Calculated properties

Compound & Symmetry & System & Functional & Calculated lowest direct bandgap [eV] & Energy relative to the unstrained structure [meV per atom] & avg. in-plane stress (+ = tension) [GPa] & observed \\
\hline
beta-cristobalite O2Si & I-42d, no. 122 & +4.5% isotropic strain within the (110) plane & hybrid DFT (HSE06) & 7.141 & 17.15 & 3.861 & unstrained O2Si (P42/mnm): optical gap 8.75 eV (single crystal, 290 K, optical absorption threshold) \\